DFT results

When CsGdZnTe3 (space group Cmcm) is calculated with r2SCAN+D3, the spin moment of Gd is 7.02 μB.
When GdAl2 (space group No. 227) is calculated with BEEF-vdW, the spin moment of Gd is 7.14 μB.
Measurements on GdN (Fm-3m) find an ordered moment of 7 μB (film, 79.4 nm, for Gd, SQUID saturation magnetisation). When rock-salt gadolinium mononitride is calculated with HSE06, the spin moment of Gd is 6.94 μB.
We ran BEEF-vdW on GGG (gadolinium gallium garnet) and found that its spin moment of Gd is 6.85 μB.